Calculated properties

r2SCAN run on Sr2MnZnSb2F2 in P-4m2, No. 115 finished: mean atomic volume = 21.9 Å³ per atom
r2SCAN+rVV10 run on PbTe in P63/mmc, No. 194 finished: mean atomic volume = 34.5 Å³ per atom; vs expt.: PbTe (Fm-3m): volume 33.36 Å³/atom (120 K, diffraction)
r2SCAN run on TaH3As2O9 in C2, No. 5 finished: mean atomic volume = 11.4 Å³ per atom
PBEsol run on Sn2AsSe in R-3m, No. 166 finished: mean atomic volume = 24.6 Å³ per atom